At the DFT-PBEsol level, tetragonal Ag3Li2 [I4/mmm] shows a volume of 15.4 Å³ per atom.
According to DFT-PBE, SmMnCo3B [P6/mmm] has a volume of 12.8 Å³ per atom.
According to DFT-PBEsol, Sr2ZrSnO6 [P4/mbm] has a volume of 13.5 Å³ per atom.
At the PET-OMAD-S (machine-learned potential) level, NaCl-type LaTe shows a volume of 32.6 Å³ per atom. In experiments on it, the volume is 33.32 Å³/atom (diffraction).